formula & space group & case & method & remark & V/N [Å³/atom] & observed \\
\hline
Al$_5$Co$_2$ & P6$_3$/mmc, hexagonal & - & SevenNet-0 (machine-learned potential) & - & 13.8 & volume = 13.67 Å³/atom (diffraction) \\
Au$_5$FePtRh & Pmm2, orthorhombic & - & PBEsol & - & 15.8 & - \\
CoFeNi$_2$Pt$_2$ & P$\bar{6}$m2, hexagonal & under 2 GPa & SevenNet-l3i5 (machine-learned potential) & - & 12.6 & - \\
TiCrPd4 & C2/m & - & r2SCAN & not the ground state; doubtful & 14.9 & - \\